Calculated properties

formula & symmetry & system & theory & remark & result & experimental value \\
\hline
MnBe3 & P4/mmm & (112) surface & r2SCAN & - & surface energy per unit area 2.71 J/m2 & - \\
NaFe2Mo3O12 & P-1 & - & r²SCAN+U & - & total magnetic moment per atom 0.00 Bohr magnetons per atom & - \\
ordered CdSe0.8S0.2 & P3m1 & - & r²SCAN+rVV10 & - & BTE-calculated LTC along the a axis at room temperature using r2SCAN 4.78 W/(m K); κph(300 K) parallel to b from the Peierls–Boltzmann equation at the r²SCAN level 4.78 W/(m K); lattice thermal conductivity along the c axis at room temperature (BTE, r2SCAN) 3.84 W/(m K); r2SCAN BTE mean free path Λ50 at 50% thermal conductivity accumulation at room temperature 94.0 nm; isotopically pure average lattice thermal conductivity at room temperature (r2SCAN, BTE) 4.56 W/(m K); four-phonon contribution to the total scattering rate of heat-carrying phonons at room temperature (BTE, r2SCAN) 40.7 % & - \\
IrTe2 & P-3m1 & - & vdW-DF-cx & - & V/N 24.0 Å³/atom & IrTe2 (C2): volume = 23.77 Å³/atom (100 K, diffraction) \\
Fe2O(PO4) & Pnma & - & r²SCAN+U & - & ν (strongest IR line) 1001 cm-1; IIR of the most intense line 1377 km/mol per formula unit; volume-normalized sum of all IR mode intensities 82.47 km/mol per Å³; IR intensity ratio I_max/ΣI 19 %; highest Γ-point phonon frequency without LO–TO splitting 1128 cm-1 & - \\
Cu5O2(AsO4)2 & P-1 & - & Boltzmann equation in r²SCAN+U & - & relative contribution of phonon coherences to the lattice thermal conductivity at room temperature (BTE, r2SCAN+U) 17.49 %; average frequency-normalised phonon broadening at room temperature from r2SCAN+U Boltzmann transport calculations 3.86 % & - \\
Y3IrO7 & Cmcm & - & r2SCAN & - & calculated energy gap 0.48 eV & - \\
SbSiTe3 & R-3 & - & HSE06 & - & calculated direct gap Eg^dir 0.92 eV & band gap = 0.6 eV (powder, optical absorption edge) \\
cubic aluminum fluoride & - & - & r²SCAN+rVV10 & - & V/N 11.6 Å³/atom & AlF3 (R-3c): volume = 10.92 Å³/atom (diffraction) \\
bismuth sulfide & P2_1/c & - & r²SCAN+rVV10 & - & E_form -0.35 eV atom⁻¹ & Bi2S3 (Pnma): formation enthalpy = -34.2 kcal/mol (298 K) \\
Ca3WO6 & P21/c & - & HSE06 & - & calculated energy gap 4.72 eV & band gap = 3.6 eV (powder, diffuse reflectance) \\
RbCaIBr2 & P4mm & - & HSE06 & - & calculated direct gap Eg^dir 5.28 eV; calculated energy gap including spin-orbit interaction 4.85 eV & - \\
ordered Ga0.25Al0.75Sb & P-43m & - & Meep, on r²SCAN+rVV10 with the gap of HSE06 & - & wire-grid PER at 193 nm 14.2 dB; TM transmittance of the wire-grid polarizer at 193 nm 33 % & - \\
chalcopyrite ZnSiAs2 & I-42d & - & r²SCAN+rVV10 & - & min. optical phonon freq. (Γ point) 79 cm-1; highest zone-centre vibrational frequency including the LO shift 412 cm-1 & - \\
Ga4SnO8 & C2/m & - & r²SCAN+rVV10 & - & E_form -2.09 eV atom⁻¹ & - \\
ZnSc4N3 & P63/mmc & - & r2SCAN & - & variation of reflectance R with polarisation at 633 nm 28 points; mean imaginary relative permittivity ε″ due to interband transitions in the 800–2500 nm range 21.2; volume-normalized absorption cross-section of a small spherical particle in water, averaged over λ = 700–1350 nm 12.2 μm² per μm³; volume-normalized absorption cross-section of a small spherical particle in water, averaged over λ = 400–700 nm 21.9 μm² per μm³ & - \\
NiFe2Ti3(PO4)6 & R3 & - & r²SCAN+U & - & mass density 3.36 g/cc; formation energy with respect to competing phases 18 meV atom⁻¹ & - \\
CdZnTe2 & I-42d & - & strained cells' stresses (r²SCAN+rVV10) & - & longitudinal elastic stiffness given to AMSET 72 GPa & - \\
Cu2InBSe4 & I-4 & - & r2SCAN & - & BTE-calculated LTC along the a axis at room temperature using r2SCAN 3.39 W/(m K); κph(300 K) parallel to b from the Peierls–Boltzmann equation at the r²SCAN level 3.39 W/(m K); lattice thermal conductivity along the c axis at room temperature (BTE, r2SCAN) 3.31 W/(m K); r2SCAN BTE mean free path Λ50 at 50% thermal conductivity accumulation at room temperature 72.5 nm; isotopically pure average lattice thermal conductivity at room temperature (r2SCAN, BTE) 3.43 W/(m K); four-phonon contribution to the total scattering rate of heat-carrying phonons at room temperature (BTE, r2SCAN) 10.0 % & - \\
ordered AlSb0.5P0.5 & P-4m2 & - & HSE06 & - & V/N 24.6 Å³/atom & - \\
ScCrBr6 & P-31c & - & Boltzmann equation in r²SCAN+U+rVV10 & without scattering by spins & phonon thermal conductivity at room temperature in the direction of poorest heat conduction, from r2SCAN+U with van der Waals interactions 0.63 W/(m K); highest-to-lowest directional LTC ratio at room temperature in r2SCAN+U with dispersion correction 4.54; average κL at room temperature (r2SCAN+U+vdW) 2.11 W/(m K) & - \\
ZrNb3Al2C2 & P3m1 & - & r2SCAN & - & ρ(300 K) for 8 nm × 8 nm wire (r2SCAN, SOC-corrected where applicable) 34.2 μΩ·cm; electron Drude lifetime τD at room temperature from r2SCAN, with spin–orbit correction if any 12.3 fs; Ziman resistivity ρe-ph at T = 77 K (r²SCAN plus SOC correction, if any) 2.84 μΩ·cm; ωp (r2SCAN + SOC correction, if any) 3.63 eV; d ln ρe-ph/dT at room temperature (r2SCAN, SOC-corrected where applicable) 0.417 % per K; maximum-to-minimum directional resistivity ratio from r2SCAN with any spin-orbit coupling correction 3.66 & - \\
CsSbTeO6 & Imma & (121) surface & r2SCAN & may be polar & surface energy per unit area 1.29 J/m2 & - \\
ordered CdTe0.5S0.5 & P-4m2 & - & r²SCAN+rVV10 & - & total magnetic moment per atom 0.00 Bohr magnetons per atom & - \\